{"formula": "Ca3SiN", "sg": "Pm-3m", "xc": "DFT (LDA)", "Poisson's ratio (Hill average)": 0.229, "longitudinal speed of sound in a polycrystal [km/s]": 6.984, "transverse speed of sound in a polycrystal [km/s]": 4.139, "elastic Debye temperature [K]": 498.2}
{"formula": "ordered KI0.75Cl0.25", "sg": "Im-3m", "xc": "PET-OMat-S (machine-learned potential)", "Poisson's ratio (Hill average)": 0.313, "longitudinal speed of sound in a polycrystal [km/s]": 2.584, "transverse speed of sound in a polycrystal [km/s]": 1.347, "elastic Debye temperature [K]": 133.1}
{"formula": "germanium", "xc": "DFT-PBEsol", "Poisson's ratio (Hill average)": 0.213, "longitudinal speed of sound in a polycrystal [km/s]": 4.999, "transverse speed of sound in a polycrystal [km/s]": 3.018, "elastic Debye temperature [K]": 350.3, "lab value": "Poisson's ratio 0.27 (diamond, 300 K), longitudinal speed of sound 5.18 km/s (293 K), transverse speed of sound 3.1 km/s (293 K), Debye temperature 374 K (pure)"}
{"formula": "Ru", "sg": "Fm-3m", "xc": "DFT-PBE", "Poisson's ratio (Hill average)": 0.251, "longitudinal speed of sound in a polycrystal [km/s]": 6.785, "transverse speed of sound in a polycrystal [km/s]": 3.912, "elastic Debye temperature [K]": 536.8, "lab value": "Ru (hcp, P63/mmc): Poisson's ratio 0.25, longitudinal speed of sound 6530 m/s (293 K), transverse speed of sound 3740 m/s; Ru (hexagonal, P63/mmc): Debye temperature 600 K (approximate)"}
{"formula": "SnGeSi2O8", "sg": "Immm", "xc": "DFT-r2SCAN", "remark": "doubtful: two programs disagree under PBEsol", "Poisson's ratio (Hill average)": 0.258, "longitudinal speed of sound in a polycrystal [km/s]": 9.168}
{"formula": "Au", "sg": "Fm-3m", "xc": "optB88-vdW", "Poisson's ratio (Hill average)": 0.439, "longitudinal speed of sound in a polycrystal [km/s]": 3.059, "transverse speed of sound in a polycrystal [km/s]": 1.008, "elastic Debye temperature [K]": 130.3, "lab value": "Poisson's ratio 0.43, longitudinal speed of sound 3240 m/s, or 3.24 km/s (293 K, hard drawn), transverse speed of sound 1.2 km/s (approximate), Debye temperature 162 K (calorimetric, limit T to 0 K)"}
{"formula": "zinc-blende GeC", "sg": "F-43m", "xc": "DFT-PBE", "remark": "doubtful", "Poisson's ratio (Hill average)": 0.176}
{"formula": "Cr3Si-type PtMo3", "xc": "DFT-PBEsol", "Poisson's ratio (Hill average)": 0.352, "longitudinal speed of sound in a polycrystal [km/s]": 5.651, "transverse speed of sound in a polycrystal [km/s]": 2.702, "elastic Debye temperature [K]": 365.0}
{"formula": "Li6MnCl8", "sg": "Fm-3m", "xc": "MACE-MPA-0 (machine-learned potential)", "Poisson's ratio (Hill average)": 0.265, "longitudinal speed of sound in a polycrystal [km/s]": 5.178, "transverse speed of sound in a polycrystal [km/s]": 2.930, "elastic Debye temperature [K]": 364.2}
{"formula": "Cu", "sg": "Fm-3m", "xc": "DFT-r2SCAN", "Poisson's ratio (Hill average)": 0.341, "longitudinal speed of sound in a polycrystal [km/s]": 5.104, "transverse speed of sound in a polycrystal [km/s]": 2.505, "elastic Debye temperature [K]": 371.7, "lab value": "Poisson's ratio 0.355 (polycrystal, 99.9% pure), longitudinal speed of sound 4759 m/s (fcc, bulk waves), transverse speed of sound 2260 m/s (mean value), Debye temperature 344 K (calorimetric, limit T to 0 K)"}
{"formula": "Al3SrLiP4", "sg": "P-43m", "xc": "PET-OMat-S (machine-learned potential)", "Poisson's ratio (Hill average)": 0.402, "longitudinal speed of sound in a polycrystal [km/s]": 5.538, "transverse speed of sound in a polycrystal [km/s]": 2.242, "elastic Debye temperature [K]": 266.6}
{"formula": "gallium phosphide", "xc": "DFT-PBE", "Poisson's ratio (Hill average)": 0.228, "longitudinal speed of sound in a polycrystal [km/s]": 6.016, "transverse speed of sound in a polycrystal [km/s]": 3.571, "elastic Debye temperature [K]": 427.6, "lab value": "Poisson's ratio 0.31 (single crystal), longitudinal speed of sound 6.32 km/s (298 K), transverse speed of sound 3.75 km/s, Debye temperature 435 K"}
{"formula": "zinc-blende aluminum phosphide", "xc": "DFT (LDA)", "Poisson's ratio (Hill average)": 0.265, "longitudinal speed of sound in a polycrystal [km/s]": 8.015, "transverse speed of sound in a polycrystal [km/s]": 4.530, "elastic Debye temperature [K]": 552.6, "lab value": "Debye temperature 687 K (300 K)"}
{"formula": "TaFe", "sg": "Pm-3m", "xc": "DFT-r2SCAN", "Poisson's ratio (Hill average)": 0.322, "longitudinal speed of sound in a polycrystal [km/s]": 4.817, "transverse speed of sound in a polycrystal [km/s]": 2.470, "elastic Debye temperature [K]": 338.0}
{"formula": "LiGaSi", "sg": "F-43m", "xc": "vdW-DF-C09", "Poisson's ratio (Hill average)": 0.187, "longitudinal speed of sound in a polycrystal [km/s]": 6.023, "transverse speed of sound in a polycrystal [km/s]": 3.735, "elastic Debye temperature [K]": 478.3}
{"formula": "fcc scandium", "xc": "DFT-PBEsol", "Poisson's ratio (Hill average)": 0.296, "longitudinal speed of sound in a polycrystal [km/s]": 5.287, "transverse speed of sound in a polycrystal [km/s]": 2.845, "elastic Debye temperature [K]": 329.7, "lab value": "Sc (P63/mmc): Poisson's ratio 0.279 (polycrystal, 295 K), longitudinal speed of sound 5.57 km/s, transverse speed of sound 3.07 km/s; Sc (phase not stated): Debye temperature 360 K (calorimetric, from low-temperature heat capacity)"}